Computed values

We ran DFT-PBEsol on ordered Cd$_{0.5}$Zn$_{0.5}$O (#115) (remark: doubtful: it includes the strain energy of another functional's geometry) and found that its formation energy is -1.20 eV atom⁻¹. We ran DFT-r2SCAN on SnGaSr (#194) and found that its formation energy is -0.64 eV atom⁻¹. We ran WC on Ga$_2$Tl$_2$SeTe$_3$ (#65) (remark: doubtful: it includes the strain energy of another functional's geometry) and found that its formation energy is -0.37 eV atom⁻¹. We ran PET-OMat-S (machine-learned potential) on Ni$_3$In (#47) and found that its formation energy is 0.01 eV atom⁻¹. When Ni3In (P63/mmc) is measured, the formation enthalpy is -47.1 kJ/mol (at 298 K). We ran DFT-PBEsol on rutile HfO2 (P42/mnm) and found that its formation energy is -3.51 eV atom⁻¹. In experiments on HfO2 (monoclinic, P21/c), the formation enthalpy is -1144.7 kJ/mol (298 K). When a nanosheet of ordered TiS$_{1.5}$Se$_{0.5}$ is calculated with DFT-r2SCAN, the formation energy is -1.45 eV atom⁻¹. We ran DFT-r2SCAN on AlYBN$_3$ (#156) and found that its formation energy is -0.81 eV atom⁻¹. We ran rVV10 on CoVP$_2$S$_6$ (#5) and found that its formation energy is -0.48 eV atom⁻¹.